Calculated properties

With GGA-PBE, we obtain for CrS [C2/c] an E_form of -0.5 eV atom⁻¹. Measurements on it find a formation enthalpy of -155.65 kJ/mol, or -0.8066 eV/atom (monoclinic, 298 K).

With revPBE, we obtain for columbite CaNb2O6 a cell volume per atom of 13 A^3/atom. In experiments on it, the volume is 12.41 Å³/atom (diffraction).

Calculations on Heusler-type Mn3Si with PBE0 yield a unit-cell edge length a of 6.187 Å. In the lab, Mn3Si (Fm-3m) shows a = 5.728 Å (DO3, powder, X-ray diffraction).

Calculations on monoclinic Hg3Te4Tl2 [No. 15] with GGA-PBE yield a cell volume per atom of 35 A^3/atom. Experimentally, Hg3Te4Tl2 (C2/c) has a volume of 31.42 Å³/atom (293 K, diffraction).

Calculations on hexagonal Ge3Sc5 [No. 193] with r²SCAN yield an E_form of -0.9 eV atom⁻¹.

Calculations on PtPb [P63/mmc] with revTPSS yield a cell volume per atom of 22 A^3/atom. Experiment gives it a volume of 21.49 Å³/atom (diffraction).

With HSE06+D3, we obtain for La4Ni3O10 [Cmce] a cell volume per atom of 12 A^3/atom. Experiment gives it a volume of 12.16 Å³/atom (diffraction).

With DFT-LDA, we obtain for CuAu-I-type MnPt a spin moment of manganese of 3.31 μB. Experimentally, MnPt (P4/mmm) has an ordered moment of 4.3 μB (powder, for Mn, 295 K, neutron diffraction).

With r²SCANh, we obtain for demicheleite-(I) (BiIS) [No. 62] a calculated Eg^dir of 2.70 eV. In experiments on BiIS (Pnma), the smallest direct gap is 1.63 eV (room-temperature photoluminescence peak).

With CAM-B3LYP, we obtain for K2S [Fm-3m] (on the r2SCAN+rVV10 structure) a calculated band gap of 6.0 eV.

Calculations on half-Heusler NiSbTi with B3LYP yield a calculated band gap of 0.0 eV.

Calculations on tetragonal InSe2Tl [No. 140] with PBE+D3 yield a B0 of 29 GPa.

Calculations on C54 Si2Ti with AM05 yield an elastic stiffness coefficient c33 of 436 GPa, an elastic stiffness coefficient c44 of 73.9 GPa and an elastic stiffness coefficient c66 of 128 GPa.

Calculations on monoclinic In2Li2S6Si [No. 9] with HSE yield a unit-cell edge length a of 12.184 Å, a unit cell dimension b of 7.102 Å, a c lattice constant of 12.161 Å and a β angle of 109.99 deg. As measured, it has a = 12.074, b = 7.022, c = 12.08 Å (single crystal, 296 K, single-crystal diffraction, on the paper's own axes).

With HSEsol, we obtain for cubic Fe5O12Tb3 [No. 230] a unit-cell edge length a of 12.285 Å. Experimentally, Fe5O12Tb3 (Ia-3d) has a = 12.436 Å (garnet, 298 K).

With r²SCAN with independent particles and HSE06's gap, where absorption reaches 1 per μm, we obtain for antifluorite Mg2Ge [Fm-3m] (on the r2SCAN structure) (remark: by direct transitions alone, 1.33 eV above the indirect gap) a calculated optical bandgap of 1.84 eV. Measurements on Mg2Ge (Fm-3m) find a band gap of 0.54 eV (antifluorite, 298 K, indirect).

With RPBE, we obtain for Cd4As2Br3 [Pa-3] a cell volume per atom of 32 A^3/atom. When Cd4As2Br3 (Pa-3) is measured, the volume is 27.95 Å³/atom (150 K, diffraction).

Calculations on NaCl-type BrLi with HSEsol yield a frequency of the highest optical mode at Γ with LO–TO splitting of 342 1/cm and a νLO(Γ) of 342 1/cm. Experiment gives it a zone-centre LO phonon of 325 cm⁻¹ (NaCl type, infrared reflectivity oscillator fit).

With optB86b-vdW, we obtain for distorted-rutile NbO2 [No. 88] a unit-cell edge length a of 13.707 Å and a c lattice constant of 6.023 Å. As measured, NbO2 (I41/a) has a = 13.696, c = 5.981 Å (diffraction).

With vdW-DF2, we obtain for monoclinic CuGa3K2Se6 [No. 15] a unit-cell edge length a of 11.484 Å, a unit cell dimension b of 11.508 Å, a c lattice constant of 21.318 Å and a β angle of 97.84 deg.

Calculations on CsCuS6 [P-1] with r²SCAN+rVV10 yield an E_form of -0.4 eV atom⁻¹.

Calculations on orthorhombic FeSi2 with DFT-LDA yield a spin moment of iron of 0.00 μB.

Calculations on rock-salt SbY [No. 225] with r²SCAN yield an E_form of -1.4 eV atom⁻¹. In experiments on it, the formation enthalpy is -53 kcal/mol (NaCl type).

Calculations on cubic B6Nd [No. 221] with revTPSS yield an elastic stiffness coefficient c33 of 481 GPa, an elastic stiffness coefficient c44 of 70.3 GPa and an elastic stiffness coefficient c66 of 70.3 GPa. Experiment gives it a C44 of 59 GPa (single crystal, 200 K, ultrasonic).

With revPBE+D3, we obtain for Ce3Ga3Ge2O10S3 [P-62c] a cell volume per atom of 16 A^3/atom.

Calculations on rutile (O2Ti) with PET-OMATPES (a learned potential that was trained on r²SCAN), at its own relaxed structure and not DFT's yield a cell volume per atom of 10 A^3/atom. Experimentally, it has a volume of 10.39 Å³/atom (diffraction).

With optB88-vdW, we obtain for CeS [Fm-3m] (remark: in its own antiferromagnetic order) a magnetization M of 0.0 Bohr magnetons per atom.

Calculations on CdI2-type Se2Zr with r²SCAN0 (remark: the highest polar mode's) yield a zone-center TO phonon frequency of 263 1/cm.

With rVV10, we obtain for mullite-type AlBO4Pb a unit-cell edge length a of 6.825 Å, a unit cell dimension b of 5.821 Å and a c lattice constant of 8.312 Å. When it is measured, a = 6.921, b = 5.713, c = 8.021 Å (295 K, powder neutron diffraction, on the paper's own axes).

Calculations on CaTiSiO5 [C2/c] with r²SCAN+rVV10 yield a unit-cell edge length a of 6.539 Å, a unit cell dimension b of 8.684 Å, a c lattice constant of 7.007 Å and a β angle of 113.64 deg.

Calculations on paraelectric SbSI [Pnma] with HSEsol (remark: of the electrons alone, at long wavelengths) yield an optical refractive index of 2.98 and a double refraction of 0.905. As measured, SbSI (phase not stated) has a refractive index of 3.2 (middle principal value).

With PBE+D3, we obtain for CdI2-type I2Mg a unit-cell edge length a of 4.124 Å and a c lattice constant of 6.831 Å. When it is measured, a = 4.14 Å (CdI2 type).